{"compound": "intermetallic Sn3Al", "space_group": "P4/mmm", "method": "DFT-LDA", "remark": "doubtful: it relaxed to a cell whose proportions differ from the given one's by over 8%", "lowest optical phonon frequency at Γ (imaginary shown as negative) [1/cm]": 18.64}
{"compound": "MgTiGeO5", "space_group": "Amm2", "system": "+1.2% biaxial strain in the (010) plane", "method": "GGA-PBEsol", "remark": "doubtful", "harmonic mean of the directional hole effective masses [m_0]": 1.135}
{"compound": "Hg2Zn2SSe3", "space_group": "Pm", "method": "r2SCAN meta-GGA", "average Hg-site bond length (4 nearest neighbors) [Å]": 2.613}
{"compound": "sodium molybdenum carbide NaMoC3", "space_group": "Pm-3m", "system": "using the NaMoO3 cell parameters", "method": "DFT-LDA", "average nearest-neighbor distance ⟨d_NN⟩ [Å]": 2.077, "average C-site bond length (2 nearest neighbors) [Å]": 1.918}
{"compound": "Cs3TaO8", "space_group": "I-42m", "method": "GGA-PBEsol", "lowest optical phonon frequency at Γ (imaginary shown as negative) [1/cm]": 34.06, "mean electronic dielectric constant ε_∞": 2.982, "long-wavelength index of refraction (isotropic average)": 1.727, "optical anisotropy Δn (n_e − n_o)": 0.010}
{"compound": "Nb4AlC3 MAX phase", "method": "rSCAN", "remark": "doubtful: it includes the strain energy of another functional's geometry", "ΔH_f [eV atom⁻¹]": -0.7}
{"compound": "PtPd3Ge2Si2", "space_group": "Pm", "system": "+3.38% shear strain between [100] and [010]", "method": "GGA-PBEsol", "average nearest-neighbor distance ⟨d_NN⟩ [Å]": 2.445, "shortest center-to-vertex distance in the Ge coordination polyhedron [Å]": 2.469, "maximum first-shell bond length around germanium [Å]": 2.926}
{"compound": "KGe2Br5", "space_group": "I4/mcm", "system": "using the KSn2Br5 cell parameters", "method": "GGA-PBE", "remark": "doubtful", "CBM effective mass [m_0]": 0.40}
{"compound": "In2AsP", "space_group": "P-4m2", "system": "uniaxially strained by +2% along [001], zero transverse strain", "method": "PET-OMAD-S (machine-learned potential)", "lowest optical phonon frequency at Γ (imaginary shown as negative) [1/cm]": 60.30}
{"compound": "Ga2AlBN4", "space_group": "Pm", "method": "HSE06@PBE", "calculated bandgap energy [eV]": 4.3}
{"compound": "Pt2GeSi", "space_group": "Pmma", "system": "+2% (001) biaxial strain, out-of-plane dimension fixed", "method": "PET-OMAD-S (machine-learned potential)", "strain energy [meV/atom]": 12.95, "avg. in-plane stress (+ = tension) [GPa]": 6.530}
{"compound": "Sn2CO6", "space_group": "C2", "method": "PBE0@PBE", "calculated bandgap energy [eV]": 4.3}
{"compound": "HgB2TiO6", "space_group": "R-3", "method": "RPBE", "CBM effective mass [m_0]": 1.07}
{"compound": "FePd3Cu3Al", "space_group": "P-4m2", "system": "+1.6% biaxial strain in the (001) plane", "method": "PET-OMat-S (machine-learned potential)", "strain energy [meV/atom]": 3.186, "avg. in-plane stress (+ = tension) [GPa]": 2.265}
{"compound": "Ti4CN3", "space_group": "C2/m", "method": "DFT-LDA", "volume [Å³/atom]": 9}
{"compound": "lead hafnium titanium oxide Pb2HfTiO6", "space_group": "P4/mmm", "method": "HSE06 hybrid DFT", "calculated bandgap energy [eV]": 2.8}
{"compound": "galena (PbS)", "space_group": "Fm-3m", "experiment": "smallest direct gap = 0.41 eV (rocksalt, 300 K)", "method": "GW (G0W0 from PBE)", "calculated E_g^dir [eV]": 0.649}
{"compound": "tantalum vanadium hydride TaVH", "space_group": "Cm", "system": "+0.5% equibiaxial strain in (001)", "method": "MACE-MPA-0 (machine-learned potential)", "volume [Å³/atom]": 11}
{"compound": "W2S3Se", "system": "sheet, +1% uniaxial strain in its plane, at right angles to a shortest lattice vector", "method": "HSE06 hybrid DFT", "calculated bandgap energy [eV]": 2.4}
{"compound": "lanthanum yttrium scandium oxide LaYSc2O6", "space_group": "P-3m1", "method": "r²SCAN+rVV10", "calculated E_g^dir [eV]": 3.713}
{"compound": "lanthanum rhodium oxide LaRhO3", "space_group": "R-3c", "system": "using the LaCoO3 cell parameters", "experiment": "unstrained LaRhO3 (Pnma): band gap = 1.6 eV", "method": "HSEsol", "calculated E_g^dir [eV]": 2.256}
{"compound": "C40 TaGe2", "system": "+1.5% uniaxial strain parallel to [0001]", "experiment": "unstrained TaGe2 (P6222): volume = 15.79 Å³/atom (diffraction)", "method": "GGA-PBEsol", "volume [Å³/atom]": 16}
{"compound": "intermetallic AgCuAl2", "space_group": "P3m1", "method": "r2SCAN meta-GGA", "density of electronic states g(E) within roughly 0.2 eV on either side of the Fermi level [states/eV per atom]": 0.250, "mean Fermi speed [10⁵ m/s]": 8.853}
{"compound": "Rb2NiF6", "space_group": "Fm-3m", "method": "GGA-PBEsol", "CBM effective mass [m_0]": 3.24}